Computed values

Crystal & Symmetry & Case & lab value & Functional & Result \\
\hline
Cs2CeO3 & Cmc21 & - & - & DFT-r2SCAN & net magnetic moment μ 0.00 μ_B/atom \\
ZrF4 & I41/amd & non-spin-polarized & - & DFT-r2SCAN & modulus of elasticity in shear 45 GPa; Young's modulus 116 GPa \\
MgFe2Cr3O8 & R-3m & - & - & DFT-r2SCAN & maximum on-site magnetic moment 3.47 μB; magnetic energy difference ΔE = E_other − EFM (lowest-energy other order) -123 meV per magnetic atom \\
CaMoO3 & Pnma & - & density 5.171 g/cm³ (perovskite type, X-ray cell volume) & r2SCAN+U & calculated density 5.10 g cm⁻³; formation energy ΔEcp relative to the most competing phases 6 meV/atom \\
Sc3MnSi6 & Cmcm & - & - & DFT-PBE & volume per atom 16.3 Å³ per atom \\
PbEuTi2O6 & Cmmm & - & - & DFT-r2SCAN & E_form -2.99 eV atom⁻¹ \\
KIF4 & C2/m & - & - & PBE0 & net magnetic moment μ 0.00 μ_B/atom \\
Ca2Au4CdSn & Amm2 & - & - & DFT-r2SCAN & K0 72 GPa \\
zircon-type ScPO4 & I41/amd & - & - & DFT-PBEsol & PBEsol (∂P/∂T)_V at 300 K 2.47 MPa/K \\
Na2CrCl4 & P21/c & - & - & r2SCAN+U & calculated E_gap 1.82 eV \\
ScRhAs & P-62m & - & - & DFT-r2SCAN & E_form -1.21 eV atom⁻¹ \\
Pb2VTcO6 & C2/m & - & - & r2SCAN+U & maximum on-site magnetic moment 1.46 μB; Js 0.00 T; magnetic energy difference ΔE = E_other − EFM (lowest-energy other order) -123 meV per magnetic atom \\
FeO & Pm-3n & - & FeO (Fm-3m): ordered moment 4.03 μB (for Fe, for the composition Fe₀.₉₉O, at 8 K, by neutron diffraction, on a powder) & r2SCAN+U & maximum on-site magnetic moment 3.31 μB; Js 0.00 T \\
ZnInNTe & Pna21 & - & - & DFT-r2SCAN & calculated E_gap 0.81 eV \\
CsAs4O6F & C2/m & - & - & r2SCAN+rVV10 & net magnetic moment μ 0.00 μ_B/atom \\
I & Pm-3m & - & I (Cmce): volume 41.15 Å³/atom (100 K, diffraction) & DFT-PBE & volume per atom 41.5 Å³ per atom \\